FeRbCl4 (Cmcm) was studied in r2SCAN+U, where its ΔHf equals -1.43 eV/atom. Si2O3(OH)2·3H2O (P1) was studied in r2SCAN+rVV10, where its ΔHf equals -1.70 eV/atom. Measurements on H4SiO4 (phase not stated) find a formation enthalpy of -1481.1 kJ/mol (298 K). TlCs6Te2 (R-3m) was studied in DFT-PBE, where its ΔHf equals -0.69 eV/atom. Within DFT-r2SCAN, Be3OC2N4 (I-4m2) is found to have a ΔHf of -1.00 eV/atom. Within DFT-r2SCAN, GaSr2SbO6 (P21/m) is found to have a ΔHf of -2.44 eV/atom. Within DFT-r2SCAN, NiLiO2 (P21/c) is found to have a ΔHf of -1.55 eV/atom. Experimentally, NiLiO2 (R-3m) has a formation enthalpy of -593.2 kJ/mol (powder, 298 K, high-temperature oxide melt drop solution calorimetry). PbLiF3 (Pm-3m) was studied in DFT-PBE, where its ΔHf equals -2.54 eV/atom. Within DFT-r2SCAN, Pt2Ca2Si (C2/c) is found to have a ΔHf of -1.08 eV/atom. WLu2CeO6 (R3) was studied in DFT-r2SCAN, where its ΔHf equals -3.11 eV/atom. LiMn3O2(BO3) (Ama2) was studied in r2SCAN+U, where its ΔHf equals -2.19 eV/atom. NaCl (Cmcm) was studied in DFT-r2SCAN, where its ΔHf equals -2.02 eV/atom. In experiments on NaCl (halite, Fm-3m), the formation enthalpy is -411.15 kJ/mol, or -2.1307 eV/atom (298 K). CoNaF4 (P21/c) was studied in DFT-r2SCAN, where its ΔHf equals -2.50 eV/atom. Within r2SCAN+rVV10, Pb2BaCl6 (P-6) is found to have a ΔHf of -1.97 eV/atom. C14 ScFe2 (P63/mmc) was studied in DFT-r2SCAN, where its ΔHf equals -0.15 eV/atom. BeEuSi (P63/mmc) was studied in DFT-r2SCAN, where its ΔHf equals -0.46 eV/atom. Within DFT-r2SCAN, Mg2Ni2In (P4/mbm) is found to have a ΔHf of -0.13 eV/atom.